Calculated properties

Q: What does r²SCAN+rVV10 give for TlTbSe<sub>2</sub> (R-3m, rhombohedral) (remark: 4f levels left out)?
A: The gap slope with pressure is -111 meV/GPa, the calculated gap slope with log volume is 5.13 eV, the calculated least direct gap slope with log volume is 1.15 eV and the hydrostatic bulk modulus is 46.1 GPa.

Task: estimate the r²SCAN+rVV10 result for C<sub>18</sub>H<sub>36</sub>N<sub>8</sub>O<sub>8</sub>S<sub>2</sub> (P-1, triclinic).
Answer: gap slope with pressure -56.7 meV/GPa, calculated gap slope with log volume 0.84 eV and hydrostatic bulk modulus 14.8 GPa

Q: What does r²SCAN+U give for ZnFeSn<sub>2</sub>O<sub>6</sub> (P1, triclinic)?
A: The gap slope with pressure is 7.6 meV/GPa, the calculated gap slope with log volume is -1.15 eV, the log moment slope with log volume is 0.00 and the hydrostatic bulk modulus is 152 GPa.

Measurements on Na2CO3 (C2/m) find a bulk modulus of 41 GPa (single crystal, 295 K, single-crystal X-ray diffraction in a diamond anvil cell).
Q: What does r2SCAN give for hexagonal sodium carbonate?
A: The gap slope with pressure is 92.0 meV/GPa, the calculated gap slope with log volume is -4.17 eV, the calculated least direct gap slope with log volume is -4.17 eV and the hydrostatic bulk modulus is 45.3 GPa.